First-principles data

Al6BAs7 (R3m) by hybrid DFT (HSE06) => calculated band gap 1.04 eV
cubic InPdTiLi (#216) by SCAN => calculated band gap 0.68 eV
Mg2Si (Fm-3m), -1.2% uniaxial strain along [001] by LDA (VWN) (remark: doubtful: the gap is so narrow that the bands may be crossed or inverted) => calculated band gap 0.07 eV; vs experiment: unstrained Mg2Si (antifluorite, Fm-3m): band gap 0.77 eV (0 K, indirect)
hexagonal CaGe₂Si₂ (#194) by HISS => calculated band gap 0.00 eV
orthorhombic ruthenium monosilicide (#62) by PBEsol+DMFT => calculated band gap 0.00 eV; vs experiment: RuSi (P213): band gap 0.31 eV (activated resistivity)
cubic lithium oxide (#225), ε = +2.4% along [110], all other strain components zero by MS-PBEl => calculated band gap 5.38 eV; vs experiment: unstrained Li2O (Fm-3m): band gap 8.0 eV
tetragonal lithium peroxide (#136), ε = +1.6% along [100], all other strain components zero by DD-RSH-CAM => calculated band gap 8.99 eV; vs experiment: unstrained LiO (P63/mmc): optical gap 3.0 eV (powder, 295 K, UV/Vis diffuse reflectance)
w-aluminum nitride by hybrid DFT (HSE06) => calculated band gap 5.62 eV; vs experiment: band gap 6.28 eV
tetragonal Mo₅W₃ (#99) by HSEsol+SOC => calculated band gap 0.00 eV
monoclinic CaSrO₄ (#5), +1.5% (001) biaxial strain by DFT (LDA) => calculated band gap 2.92 eV
orthorhombic HfGe (#63) by AM05 => calculated band gap 0.00 eV; vs experiment: HfGe (Pnma): band gap 0 eV (metallic, no gap)
rhombohedral B₄NP₂As (#160) by hybrid DFT (HSE06) => calculated band gap 0.89 eV
rhombohedral calcium cyanamide (#166) by PBE0@PBE => calculated band gap 5.57 eV
LiRuF6 (R-3) by DD-PBE0 => calculated band gap 6.48 eV
monoclinic In₃ScSr₂O₈ (#8) by r2SCANh => calculated band gap 3.63 eV
orthorhombic BeGePAs (#24) by DFT (r2SCAN) => calculated band gap 0.97 eV